First-principles data

1. lutetium hafnium zirconium nitride LuHfZr2N4 (space group P2/m): DFT-PBEsol mean distance from the Lu site to its 6 nearest neighbours 2.304 Å
2. Ga4Al2As3Bi3 (space group P3m1), +5.4% shear strain between [11-20] and [0001]: optPBE-vdW energy relative to the unstrained cell 5.752 meV/atom, shear stress 1.165 GPa
3. Cu2CdSiS2Se2 (space group C2), +0.75% shear strain between [100] and [010]: DFT-HSE06 calculated band gap 1.88 eV
4. sodium bismuth tantalum oxide NaBi2TaO6 (space group R3), R3 order with 29% unlike pairs: r2SCAN-L (remark: doubtful: it includes the strain energy of another functional's geometry) energy relative to the R3 order with 100% unlike pairs 37.78 meV/atom
5. Fe3AlSiGe (space group P4mm): DFT (LDA) (remark: doubtful: it includes the strain energy of another functional's geometry) energy relative to the P4/mmm order -7.040 meV/atom
6. C5H10N2O5 (space group C2/c), at 0.5 GPa: rVV10 volume 8.4 Å³/atom [experiment: C5H10N2O5 (C2/c) at ambient pressure: volume = 8.90 Å³/atom (150 K, diffraction)]
7. magnesium yttrium telluride Mg3YTe4 (space group Cmmm): DFT-HSE06 volume 27.4 Å³/atom
8. rock-salt indium(III) nitride, at 1 GPa: DFT-PBEsol bulk modulus 183 GPa [experiment: InN (rock-salt, Fm-3m): bulk modulus = 163 GPa (high-pressure phase, zero-pressure value, energy-dispersive XRD)]
9. Li2TlAsS4 (space group I-42m), +1% biaxial strain in the (100) plane: PET-OMat-S (machine-learned potential) volume 23.6 Å³/atom
10. barium zirconium tantalum oxide Ba2ZrTaO6 (space group Fm-3m): v2-sregTM density of states within about 0.2 eV of the Fermi level 0.204 states/eV per atom
11. hexagonal Sb2Te (space group P-3m1), +1.5% uniaxial strain along [11-20]: DFT (LDA) density of states within about 0.2 eV of the Fermi level 0.065 states/eV per atom
12. Ca3OTe2 (space group P-3m1): DFT-HSE06 (remark: doubtful: the cell is unstable against strain in DFT) elastic constant C11 46.91 GPa, elastic constant C12 68.92 GPa, elastic constant C13 31.52 GPa, elastic constant C33 90.67 GPa, elastic constant C44 35.19 GPa